With r2SCAN, we obtain for a neutral N vacancy in La5N4F (Immm) a total magnetic moment difference (cell with one vacancy minus perfect cell) of 0.00 μB.
Calculations on the (210) surface of Hg4TeSe3 (Pmn21) with r²SCAN+rVV10 (remark: perhaps lowered by a distortion) yield a specific surface energy of 0.24 J/m^2.
With r²SCAN+rVV10, we obtain for a (022̄1)-oriented NiAgSn₂ surface (P3̄m1) (no spin) a specific surface energy of 1.25 J/m^2.
With r2SCAN, we obtain for L12 MnPt₃ a V/N of 14.9 Å³ per atom. Experiment gives MnPt3 (Pm-3m) a volume of 14.83 Å³/atom (diffraction).
With PET-MAD, on structures that it relaxed and DFT didn't, we obtain for a (103)-oriented DyPd₂P₂ surface (I4/mmm) (remark: on (103), nearest to Dy and P) a MLIP energy of adjacent coadsorbed CH₄ fragments (MLIP-relaxed structures) of 1.14 eV.
Calculations on Mg₂₆CdSe₂₇ (Fm3̄m) with B3LYP yield a density of 4.17 g/cm^3 and a decomposition energy ΔE_d (compound minus competing phases) of 133 meV/atom.
With r²SCAN+rVV10, we obtain for Cu2ZnSiTe2S2 (C2) a net magnetic moment μ of 0.00 μ_B/atom.
With r²SCAN+rVV10, we obtain for K₃Hg₈In₃ (Immm) a net magnetic moment μ of 0.00 μ_B/atom.
Calculations on CuF (Fm3̄m) with r2SCAN yield a formation energy of -0.95 eV atom⁻¹.
With r2SCAN, we obtain for InB₃O₆ (Ibam) a formation energy of -2.32 eV atom⁻¹.
Calculations on Mg2Rh3Sn (Cmmm) with r2SCAN yield a modulus of elasticity in shear of 83 GPa and an elastic modulus (E) of 210 GPa.
Calculations on wurtzite InN (P63mc) with HSE06 yield a net magnetic moment μ of 0.00 μ_B/atom.
Calculations on Pb3(SeO3)2I2 (C2/c) with HSE06 yield a calculated smallest valence-to-conduction band separation at the same k-point of 3.67 eV and a calculated band-gap energy (incl. SOC) of 3.15 eV.
With r2SCAN, we obtain for the (0001) surface of InGaO2 (R-3m) a specific surface energy of 0.53 J/m^2.
With the study of a defect (r²SCAN, against HSE06's band edges), we obtain for Mg in an interstitial position in La₄Bi₂O₉ (P1) an E_form (mid-gap Fermi level, growth conditions favoring the defect) of 1.37 eV and a midgap interstitial formation energy E_form relative to the elemental phase of -2.26 eV.
With r2SCAN, we obtain for a (100)-oriented LaInO surface (P4/nmm) a work function of 2.35 eV.
With r2SCAN, we obtain for Rb₂In₃ (I4/mmm) a density of 4.49 g/cm^3, a decomposition energy ΔE_d (compound minus competing phases) of -11 meV/atom and an energy of cohesion of 2.01 eV atom⁻¹.
With r2SCAN, we obtain for interstitial He in Pt3Si (C2/m) (remark: with the framework broken) a He binding energy (one added atom) of -3.70 eV.
Calculations on rock-salt InP (Fm-3m) with r2SCAN yield a bulk modulus B of 85 GPa. In experiments on InP (Fm-3m), the bulk modulus is 130 GPa (NaCl, high-pressure phase, extrapolated to zero pressure, ADXD).
With r2SCAN, we obtain for DyTiSi (P4/nmm) (remark: 4f moments left out) a net magnetic moment μ of 0.15 μ_B/atom.
Calculations on Y5AsTe4 (I4/mmm) with r²SCAN+rVV10 yield a formation energy of -1.63 eV atom⁻¹.
Calculations on Mn₂Ga₅ (P4/mbm) with r2SCAN yield a density of 7.32 g/cm^3, a decomposition energy ΔE_d (compound minus competing phases) of 18 meV/atom, an energy of cohesion of 3.10 eV atom⁻¹ and a total DOS at the Fermi energy of 0.35 per eV per atom.
With r²SCAN+rVV10, we obtain for alpha-CoV₂O₆ a net magnetic moment μ of 0.00 μ_B/atom. Experiment gives it a saturation moment per atom of 0.5 μB (powder, in a saturating field, 2 K, SQUID-VSM).
With HSE06, we obtain for RbPO3 (Pnma) a calculated energy band gap of 6.58 eV.